Task: estimate the DFT (PBEsol) result for the (010) surface of AcLaS4 (Cm) (5.2 Å film).
Answer: valence band maximum below the vacuum level 5.0 eV

Q: What does DFT (PBEsol) give for the (0 1 0) rubidium hydrogen sulfide surface (P2₁/m) (20.2 Å thick film)?
A: The valence band maximum below the vacuum level is 4.7 eV.

Task: estimate the HISS+SOC result for the (010) surface of InGa4NAs4 (Cm) (5.9 Å film).
Answer: valence band maximum below the vacuum level 5.8 eV

Task: estimate the AM05 result for the (1 0 0) HfSbTe surface (Immm) (3.8 Å thick film).
Answer: valence band maximum below the vacuum level 4.3 eV

Q: What does DFT (PBEsol) give for the (11-20) surface of MgCd2Se2Te (P3m1) (6.6 Å film)?
A: The valence band maximum below the vacuum level is 5.6 eV.

Task: estimate the HSE06+D3 result for a sheet of BiSeBr (P63mc) (3 layers) (remark: doubtful).
Answer: valence band maximum below the vacuum level 7.0 eV

Task: estimate the r2SCAN meta-GGA result for the (110) surface of Ba2AuP (Fm-3m) (16.5 Å film).
Answer: valence band maximum below the vacuum level 3.0 eV

Experiment gives SrSnO3 (Pnma) an ionisation energy of 8.024 eV (film, 11 nm, in situ UPS).
Task: estimate the r2SCAN meta-GGA result for the (110) surface of SrSnO3 (Cmcm) (12.2 Å film).
Answer: valence band maximum below the vacuum level 5.0 eV

Task: estimate the vdW-DF-C09 result for the (0 1 0) LaO₆ScY₂ surface (Cm) (5.6 Å thick film).
Answer: valence band maximum below the vacuum level 4.1 eV

Q: What does r2SCAN+rVV10 give for a sheet of GaInS₂ (Cm) (3 ML) (remark: doubtful)?
A: The valence band maximum below the vacuum level is 5.6 eV.

Q: What does HSE12s give for a sheet of digallium pentatelluride (Cmc2₁) (2 ML) (remark: doubtful)?
A: The valence band maximum below the vacuum level is 5.3 eV.

Q: What does DFT-LDA give for a sheet of S₆Sn₂Ti (R3̄) (number of layers: 1)?
A: The valence band maximum below the vacuum level is 6.8 eV.